Crystal & Space group & System & Functional & Remark & Result & experimental value \\
\hline
In-Ga-O in the amorphous phase (In:Ga at. ratio 3:1) & - & O atom (of a hydroxyl; neighbours In at 2.23 Å (which has 6 O), In at 2.25 Å (6 O), In at 2.36 Å (6 O); H at 0.989 Å; 0.99 Å from the defect) at interstitial H (charge +1; as a hydroxyl; nearest metals In at 2.6 Å, In at 2.7 Å, In at 2.8 Å, In at 2.9 Å and In at 3.0 Å) & r²SCAN with half a core hole & such values missed their lab check; a learned potential made the glass; includes a lasting rearrangement of the glass & O K-edge NEXAFS onset shift referenced to the same atom without the defect 2.03 eV; O K-edge NEXAFS centroid shift referenced to the same atom without the defect 1.71 eV & - \\
wurtzite AlN & P63mc & - & r²SCAN + Boltzmann transport (3- and 4-phonon and isotope scattering) & only informally compared with measurements & lattice thermal conductivity perpendicular to the c axis at room temperature 354 W m⁻¹ K⁻¹; c-axis lattice thermal conductivity κ$_{L}$ at room temperature 326 W m⁻¹ K⁻¹ & thermal conductivity 285 W/(m K) (295 K) \\
β-trisilicon tetranitride & P6$_{3}$/m & Vac$_{N}$, 3-fold Si-coordinated N site, mean distance 1.73 Å, total magnetic moment 1 μB for q = +2 and 0 μB for q = +1 & DD-r²SCAN & one charge is never the lowest (negative U); such values missed their lab check & effective phonon energy ħΩ in charge state +2, along the +2/+1 configuration coordinate 34 meV; E$_{rel}$ (q = +1, from the q = +2 geometry) 1.67 eV; Huang–Rhys factor in charge state +1, starting from the geometry of charge state +2 37; effective phonon energy ħΩ in charge state +1, along the +2/+1 configuration coordinate 42 meV; FWHM at 0 K of the luminescence from electron capture by a centre of charge +2 0.66 eV & - \\
a-InGaZnO (In:Ga:Zn = 2:2:1) & - & O atom (bonded to 1 In, 2 Ga and 1 Zn; 3.46 Å from the defect) at interstitial H (charge -1; as a hydroxyl; nearest metals Ga at 2.7 Å, Zn at 2.7 Å, In at 2.9 Å, In at 2.9 Å and In at 3.1 Å) & LAK on r²SCAN geometries & such values missed their lab check; a learned potential made the glass; metals trap two of the electrons, and in HSE06 such forms are almost never as stable as charge +1 & oxygen-17 quadrupolar coupling C_Q 4.48 MHz & - \\
(110) face of rutile GeO$_{2}$ without adsorbates & - & reaction Ge* + HCOOH(g) → Ge(HCOO)* + H* (on O) at a top Ge atom (originally bonded to 5 O), periodic surface cell, 1.43 nm² in area & rev-vdW-DF2//r²SCAN+rVV10 & not checked against measurements; sensitive to the slab's thickness & ligand-uptake reaction energy -2.10 eV & - \\
amorphous Al$_{2}$O$_{3}$ bearing 7.2 OH groups per square nanometer & - & C atom (bonded to 2 H, C and Si) of intact adsorbed Si(nPr)Cl3, surface coverage 0.90 nm⁻² & PBEsol ΔSCF on r²SCAN+rVV10 geometries & not checked against measurements; one small patch, and a learned potential made the glass; the surface is metastable, as it has a lower form; at best metastable, as a reacted form is lower; a bond of the surface opens & core-level C 1s binding-energy shift (relative to C bonded to 2 H, C and Si in gaseous Si(nPr)Cl3) -1.36 eV & - \\
titanium trialuminide & I4/mmm & chlorine trapped by the titanium vacancy, Cl with 3 Ti and 9 Al neighbors, one Al leaving its site to form the antisite Al_Ti & r2SCAN & - & Cl LVM energy (lowest of 3 modes, fixed host) 26 meV; intermediate ħω of the three localized Cl modes in a rigid host lattice 27 meV; ħω_max of the three Cl modes (fixed host) 29 meV & - \\
Zr-doped monoclinic HfO$_{2}$ (P21/c, 75% of cation sites) with the dopants successively filling adjacent cation planes perpendicular to the a axis of the polar phase & - & σ = 0, Zr$_{24}$Hf$_{8}$O$_{64}$ supercell & r²SCAN+rVV10 & not checked against measurements & VRH bulk modulus 174 GPa; G$_{VRH}$ 96 GPa & - \\
unpassivated, adsorbate-free Si(001) surface, 2×1 & - & reaction Si2H6(g) → Si2H5* + H* (dissociative adsorption; Si2H5 goes to the Ga atom and H to the Si atom) at the two atoms of one dimer (bare Si and bare Ga), slab model with a 2.36 nm² lateral cell & transition-state theory on r²SCAN+rVV10 & this method missed its lab check on barriers; one fragment hasn't reached its own site & log10 of the rate in s⁻¹ per unoccupied site for gas-phase reactant at 1 Torr crossing the barrier at 400 °C 2.7; log10 of the rate in s⁻¹ per unoccupied site for gas-phase reactant at 1 Torr crossing the barrier at 600 °C 2.6; log10 of the rate in s⁻¹ per unoccupied site for gas-phase reactant at 1 Torr crossing the barrier at 800 °C 2.6; log10 of the rate in s⁻¹ per unoccupied site for gas-phase reactant at 1 Torr crossing the barrier at 1000 °C 2.6; base-10 logarithm of the rate constant (s⁻¹) at 400 °C, with the adsorbed state as the initial state 8.9; base-10 logarithm of the rate constant (s⁻¹) at 600 °C, with the adsorbed state as the initial state 9.7 & - \\
low-density amorphous InGaZnO$_{4}$ (mass density 5.24 g/cm³) containing an Cl_i defect & - & charge -1, as a chloride ion, with Cl bonded to Zn at 2.47 Å, In at 2.68 Å & r2SCAN & a learned potential made the glass & maximum harmonic wavenumber ν̃_max of the defect atoms, host held fixed 236 cm^-1; Bader partial charge on that chlorine -0.71 e & - \\
a-InGaZnO (In:Ga:Zn = 5:1:3) & - & O vacancy (charge +1; the missing O was bonded to 2 In, 1 Ga and 1 Zn; nearest metals Ga at 1.8 Å, Zn at 2.0 Å, In at 2.5 Å, In at 3.0 Å and Ga at 3.5 Å) & HSE06 on r²SCAN geometries & not checked against measurements; a learned potential made the glass; this form is never the stable one in HSE06 & second-moment width √M$_{2}$ of the full In, Ga and H ESR hyperfine envelope 56.5 mT; rms width of the whole ESR spectrum from In, Ga and H hyperfine coupling with the dominant nucleus omitted 5.9 mT; spin delocalization (participation ratio, fraction of the ~170-atom cell) 0.038 & - \\
electron-attachment-induced cleavage of vapor-phase LaBr$_{2}$ into neutral LaBr and the atomic bromine anion & - & - & B2GP-PLYP-D3(BJ)//ωB97X-D3(BJ) & not checked against measurements; a ground state's spin is unsure & thermodynamic threshold (T = 0 K) 1.43 eV & - \\
wurtzite GaN alloyed with Gd at 8.33% of the cation sites & - & cell and ions relaxed to zero stress, one Ga$_{44}$Gd$_{4}$N$_{48}$ SQS cell, single ferroelectric domain & HSE06 & not checked against measurements & stiffness coefficient C11 322 GPa; stiffness coefficient C12 132 GPa; stiffness coefficient C13 106 GPa; stiffness coefficient C33 334 GPa; stiffness coefficient C44 89 GPa & - \\
cobalt disilicide & Fm$\bar{3}$m & CaF2-type, under pure shear stress on (001) along [110] & RPBE & past the first instability in r2SCAN & τ$_{true}$ at shear strain γ = 31.5% 21.8 GPa; τ$_{true}$ at shear strain γ = 35% 22.7 GPa; τ$_{true}$ at shear strain γ = 38.5% 22.6 GPa; τ$_{true}$ at shear strain γ = 42% 21.4 GPa & - \\
pseudomorphic Pd on Nb(110) & - & - & r²SCAN+rVV10 & this method missed its lab check on wetting; this method wrongly makes the bulk metal magnetic & ΔE per atom for adding monolayer 1 from unstrained bulk metal (< 0 for wetting) -0.92 eV; formation energy per atom of monolayer 2 relative to the unstrained bulk metal 0.32 eV; formation energy per atom of monolayer 3 relative to the unstrained bulk metal 0.17 eV; Δγ for the first monolayer, bulk-metal reference -1.93 J m-2 & - \\
gas-phase dissociative ionization e⁻ + Si(iPr)F2 → SiF2⁺ + iPr + 2 e⁻ & - & - & ωB97M-V//ωB97X-D3(BJ) & not checked against measurements & thermodynamic threshold (T = 0 K) 12.09 eV & - \\
Ga–Cs pair (neutral atoms, isolated) & - & classical trajectories on the repulsive branch of the lowest potential curve found, at the stated c.m. energy & scalar-relativistic MP2 & not checked against measurements & cross section for momentum transfer at an energy of 100 eV 4.95 Å²; cross section for momentum transfer at an energy of 300 eV 3.03 Å²; cross section for momentum transfer at an energy of 1000 eV 1.68 Å²; cross section for momentum transfer at an energy of 3000 eV 0.880 Å² & - \\
fcc Rh(100) under a thin melt-quenched SiO2 layer & - & layer of 39 atoms per nm², mean of 2 samples, 116 Å² surface cell & r²SCAN + Boltzmann transport & this method missed its lab check; a learned potential made the layer & non-specularity 1 − p of electron scattering (0 if specular) 0.844; thickness-normalized surface resistivity contribution, Δρ·t per surface, thick film 5.62 μΩ cm nm & - \\
gaseous HfH(vinyl)3 & - & name: hydridotrivinylhafnium & binary-encounter-Bethe (BEB) theory on Hartree-Fock orbitals with an ωB97M-V threshold & not checked against measurements; Hartree-Fock's electronic state may differ from DFT's & ionization rate constant K$_{iz}$ for Maxwellian electrons at T$_{e}$ = 2 eV 6e-16 m³/s; ionization rate constant K$_{iz}$ for Maxwellian electrons at T$_{e}$ = 3 eV 4.7e-15 m³/s; ionization rate constant K$_{iz}$ for Maxwellian electrons at T$_{e}$ = 5 eV 2.9e-14 m³/s; ionization rate constant K$_{iz}$ for Maxwellian electrons at T$_{e}$ = 10 eV 1.4e-13 m³/s & - \\
Ga-Zn-O in the amorphous phase (Ga:Zn at. ratio 1:5) & - & Zn atom (bonded to 4 O; 3.69 Å from the defect) at an O vacancy holding one H (charge +1; as H on metal; the missing O was bonded to 4 Zn; nearest metals Zn at 1.7 Å, Zn at 2.1 Å, Zn at 2.7 Å, Zn at 2.7 Å and Ga at 3.2 Å) & HSE06 on r²SCAN geometries & such values missed their lab check; a learned potential made the glass & nuclear quadrupole coupling constant C_Q of ⁶⁷Zn -20.5 MHz & - \\
wurtzite GaN with Zn on 25% of the cation sites and Zr on 25% of the cation sites & - & stress-free, one quasi-random Ga24Zn12Zr12N48 cell & r²SCAN+rVV10 & - & crystallographic density 5.899 g/cm^3; effective polar phonon frequency perpendicular to c 505 cm^-1; effective polar phonon frequency along c 346 cm^-1 & - \\
cobalt metal & P6$_{3}$/mmc & interstitial oxygen at the basal-plane ⟨a⟩-type edge dislocation, 1/3⟨11-20⟩(0001) slip system, line direction ξ = ⟨1-100⟩, 1 defect per 8.7 Å of line length & r²SCAN on RPBE geometries & this method missed its lab check in other metals; this method wrongly puts fcc cobalt below hcp & dislocation binding energy E$_{b}$ (E$_{b}$ > 0 means attraction) 0.49 eV & - \\
ionization of [Co(OH)$_{3}$(H$_{2}$O)$_{3}$] in water to its conjugate base [Co(OH)$_{4}$(H$_{2}$O)$_{2}$]⁻ and H⁺ & - & - & ωB97M-V/SMD//B3LYP-D4 with no outer waters and a literature proton hydration energy & this method missed its lab check; the method's mean absolute error on like measurements is 4.1 log units & acid dissociation exponent at 25 °C 10.7; standard free energy of reaction (ΔG°_r, 25 °C) 61.1 kJ/mol & - \\
methyl-terminated amorphous SiO$_{2}$ with residual OH (2.8 Si-CH$_{3}$ and 1.4 OH per nm²), a model of SiOCH & - & reaction O-H* + TiCl4 → O-TiCl3* + HCl, in-plane cell area 1.45 nm², pressure of the gas 10 Pa & transition-state theory on HSE06-D3(BJ)//r²SCAN+rVV10 & not checked against measurements; one patch of a glass that a learned potential made; the slab may have a lower form & Arrhenius-form activation energy for release of the gaseous product from the surface at 250 °C 0.28 eV; log10 k$_{des}$ (k$_{des}$ in s⁻¹) for the gaseous product at 250 °C 11.6 & - \\